Simulation summary

According to MACE-MPA-0+D3(BJ) (machine-learned potential), AgBiAsI [R3m, #160] (on the lattice of AgBiPI) (remark: without LO-TO splitting) has a highest Γ-point phonon frequency of 157 cm^-1.
At the GFN1-xTB (tight binding) level, WS2 [P63/mmc] (+2.4% biaxial strain in the (0001) plane) (remark: without LO-TO splitting) shows a highest Γ-point phonon frequency of 435 cm^-1. Experimentally, WS2 (P63/mmc) has a highest zone-centre phonon of 438 cm⁻¹ (at 300 K, by infrared reflectance, on a pressed pellet).
According to AM05, 2H-silicon carbide (-1.2% biaxial strain in the (10-10) plane) (remark: without LO-TO splitting) has a highest Γ-point phonon frequency of 858 cm^-1. When unstrained SiC (3-layer polytype, F-43m) is measured, the highest zone-centre phonon is 795 cm⁻¹ (Raman).
According to r2SCAN, B3 aluminum antimonide (at 1.5 GPa) (remark: without LO-TO splitting) has a highest Γ-point phonon frequency of 324 cm^-1. When AlSb (F-43m) at ambient pressure is measured, the highest zone-centre phonon is 319 cm⁻¹ (infrared reststrahlen reflectivity).
At the PET-OMat-S (machine-learned potential) level, GeSi4C4Sn [Imm2] (remark: without LO-TO splitting) shows a highest Γ-point phonon frequency of 741 cm^-1.
At the PET-OMAD-S (machine-learned potential) level, niobium nitride [P63mc, #186] (remark: without LO-TO splitting) shows a highest Γ-point phonon frequency of 575 cm^-1.
At the PBE level, LaAuTi2O6 [P4/mmm] (remark: without LO-TO splitting) shows a highest Γ-point phonon frequency of 686 cm^-1.
According to PBE, TaNbRu2 [I4/mmm] (remark: without LO-TO splitting) has a highest Γ-point phonon frequency of 191 cm^-1.
According to PET-MAD-S 1.6 (machine-learned potential), TaGe [F-43m] (remark: without LO-TO splitting) has a highest Γ-point phonon frequency of 236 cm^-1.
At the PBEsol level, TlAlSb2 [P-4m2, #115] (+4.5% shear strain between [100] and [001]) (remark: without LO-TO splitting) shows a highest Γ-point phonon frequency of 291 cm^-1.
At the MACE-MPA-0 (machine-learned potential) level, Cd3In2GeO8 [Cm] (remark: without LO-TO splitting) shows a highest Γ-point phonon frequency of 677 cm^-1.
According to PBEsol, BaBeS2 [P3m1, #156] (remark: without LO-TO splitting) has a highest Γ-point phonon frequency of 577 cm^-1.
According to PBEsol, alpha-titanium (remark: without LO-TO splitting) has a highest Γ-point phonon frequency of 194 cm^-1.
At the Stillinger-Weber (force field) level, CdHgSSe [R3m, #160] (-1.5% uniaxial strain along [0001]) (remark: without LO-TO splitting) shows a highest Γ-point phonon frequency of 347 cm^-1.
At the r2SCAN level, CdSbS2Br [C2/m] (-3% uniaxial strain along [100]) (remark: without LO-TO splitting) shows a highest Γ-point phonon frequency of 321 cm^-1.
At the MACE-MPA-0 (machine-learned potential) level, Pb2LaTaO6 [P4/mmm, #123] (remark: without LO-TO splitting) shows a highest Γ-point phonon frequency of 796 cm^-1.
At the PET-MAD-S 1.6 (machine-learned potential) level, InGa3Sb4 [P-4m2, #115] (remark: without LO-TO splitting) shows a highest Γ-point phonon frequency of 217 cm^-1.
At the MACE-MPA-0+D3(BJ) (machine-learned potential) level, YLuO3 [R32] (remark: without LO-TO splitting) shows a highest Γ-point phonon frequency of 588 cm^-1.
According to MACE-MPA-0 (machine-learned potential), Be2TaVGa2 [P-6m2] (remark: without LO-TO splitting) has a highest Γ-point phonon frequency of 558 cm^-1.
According to MACE-MPA-0 (machine-learned potential), CsCl-type HfRu (remark: without LO-TO splitting) has a highest Γ-point phonon frequency of 146 cm^-1.
According to r2SCAN, L12 trinickel silicide (remark: without LO-TO splitting) has a highest Γ-point phonon frequency of 339 cm^-1.
At the MACE-MPA-0 (machine-learned potential) level, yttrium orthoaluminate [R32, #155] (remark: without LO-TO splitting) shows a highest Γ-point phonon frequency of 676 cm^-1.
At the SevenNet-l3i5+D3(BJ) (machine-learned potential) level, HfPtS4 [P2/m] (remark: without LO-TO splitting) shows a highest Γ-point phonon frequency of 334 cm^-1.
According to PET-OMAD-S+D3(BJ) (machine-learned potential), a two-dimensional structure of Al4TeSe2S (+2% uniaxial strain in its plane, at right angles to a shortest lattice vector) (remark: without LO-TO splitting) has a highest Γ-point phonon frequency of 452 cm^-1.
According to PBE, YHF2 [P4/mmm, #123] (remark: without LO-TO splitting) has a highest Γ-point phonon frequency of 1315 cm^-1.
According to PBEsol, vacancy-ordered double perovskite cesium tellurium chloride (+1% biaxial strain in the (001) plane) (remark: without LO-TO splitting) has a highest Γ-point phonon frequency of 277 cm^-1. As measured, unstrained Cs2TeCl6 (Fm-3m) has a highest zone-centre phonon of 289 cm⁻¹ (single crystal, Raman).
At the PBEsol level, Ca2VN3 [C2/c, #15] (+2.25% biaxial strain in the (001) plane, other dimensions held) (remark: without LO-TO splitting) shows a highest Γ-point phonon frequency of 903 cm^-1.
According to PET-OMat-S (machine-learned potential), Ni3In5Sn3Sb [Amm2] (remark: without LO-TO splitting) has a highest Γ-point phonon frequency of 203 cm^-1.
At the vdW-DF-cx level, theta-CuGa2 (-2.25% biaxial strain in the (001) plane, other dimensions held) (remark: without LO-TO splitting) shows a highest Γ-point phonon frequency of 260 cm^-1.
According to PBEsol, PbSnSbCl [R3m, #160] (+2% biaxial strain in the (0001) plane) (remark: without LO-TO splitting) has a highest Γ-point phonon frequency of 128 cm^-1.
At the rigid-ion Morse (force field) level, ZrO2 [P42/nmc] (+1.2% biaxial strain in the (001) plane) (remark: doubtful; without LO-TO splitting) shows a highest Γ-point phonon frequency of 720 cm^-1. In the lab, unstrained ZrO2 (tetragonal, P42/nmc) shows a highest zone-centre phonon of 648 cm⁻¹ (powder, Raman spectroscopy).
At the PBEsol level, tantala [Cmmm, #65] (at 5 GPa) (remark: without LO-TO splitting) shows a highest Γ-point phonon frequency of 891 cm^-1.